Calculated properties

KZn4As3 (P4/mmm) / DFT-PBEsol / formation energy: -0.25 eV atom⁻¹
orthorhombic Sc₄CoCu₃ (#25) / DFT-PBEsol / volume per atom: 16.7 A^3/atom
orthorhombic Mg₄Sn₃S₇ (#44), at 0.5 GPa / hybrid DFT (HSE06) / volume per atom: 20.7 A^3/atom
Fe7Co2Al3 (Immm), Immm order with 67% unlike pairs / v2-sregTM / density of electronic states g(E) within roughly 0.4 eV on either side of the Fermi level: 0.838 states/eV per atom / near-E_F spin polarization: -48.35 % / maximum spin magnetic moment on a single atom: 2.413 μ_B
tetragonal Lu₅CSe₄ (#87) / hybrid DFT (HSE06) / formation energy: -1.59 eV atom⁻¹
orthorhombic Li₂MgCl₄ (#65) / hybrid DFT (HSE06) / volume per atom: 19.7 A^3/atom
orthorhombic HfTi₂Ga₄ (#71), at 16 GPa / PET-MAD-S 1.6 (machine-learned potential) / volume per atom: 14.6 A^3/atom
tetragonal Pd₅Ag₂As (#139) / DFT-PBEsol / formation energy: -0.15 eV atom⁻¹
C30H32N2O2 (P-1), at 3 GPa / PET-MAD-S 1.6+D3(BJ) (machine-learned potential) (remark: without LO-TO splitting) / top zone-centre optical mode: 3211 cm^-1
trigonal CGe₁₄Si (#156) / PET-OMat-S (machine-learned potential) / formation energy: 0.19 eV atom⁻¹
trigonal Ga₄NP₂Sb (#156) / mBEEF / density of electronic states g(E) within roughly 0.2 eV on either side of the Fermi level: 0.106 states/eV per atom
BeMn4Se3Te2 (Imm2) / DFT-PBEsol (remark: not the ground state) / volume per atom: 24.9 A^3/atom
monoclinic RbNbP₂O₈ (#12) / r²SCAN0 / calculated band gap E_g: 5.38 eV
tetragonal K₂TaNbO₆ (#123) / hybrid DFT (HSE06) / calculated E_g^dir: 3.286 eV
tetragonal Ba₂Pt₂Pd₂As₃ (#119) / DFT-PBEsol / volume per atom: 21.4 A^3/atom
monoclinic Ba₂Ca₂ZnCu (#6), in the Ba₂Ca₂ZnCd lattice / DFT-PBEsol / nearest-neighbor distance averaged over all atoms: 3.025 Å / mean Cu-site bond distance (CN = 2): 2.556 Å
monoclinic La₃Pt₃InGaSn (#6), under biaxial strain of -4.5% in the (100) plane / DFT-PBEsol / volume per atom: 21.5 A^3/atom
tetragonal LuB₂C₂ (#127) / DFT (LDA) / density of electronic states g(E) within roughly 0.2 eV on either side of the Fermi level: 0.162 states/eV per atom
ferroelectric LiNbO₃ / DFT (r2SCAN) / volume per atom: 10.8 A^3/atom [experiment: volume = 10.62 Å³/atom (300 K, diffraction)]
UCdO4 (Cmmm), +1.6% uniaxial strain along [001] / DFT (r2SCAN) / minimum optical phonon frequency ω_min at the Γ point (imaginary modes negative): 87.12 cm^-1 / one-third of the trace of the high-frequency dielectric tensor: 4.902 / long-wavelength refractive index n_∞ averaged over polarisation directions: 2.214
A15 V₃Ge / DFT-PBEsol / density of electronic states g(E) within roughly 0.2 eV on either side of the Fermi level: 1.534 states/eV per atom
TiSn3SSe7 (P3m1), +0.75% biaxial strain in the (0001) plane / HSE06+D3 / a: 3.758 Å / c lattice constant: 24.99 Å / crystal density: 5.372 g/cm^3 / nearest-neighbor distance averaged over all atoms: 2.646 Å / shortest Se–neighbor distance in the first coordination shell: 2.592 Å / d_max from Se to its first coordination shell: 2.685 Å
monoclinic Mn₃Cu₁₁ (#12) / DFT-PBEsol / maximum spin magnetic moment on a single atom: 3.476 μ_B
Zr2Si (I4/mcm), +0.75% uniaxial strain along [001] / hybrid DFT (HSE06) / density of electronic states g(E) within roughly 0.2 eV on either side of the Fermi level: 0.281 states/eV per atom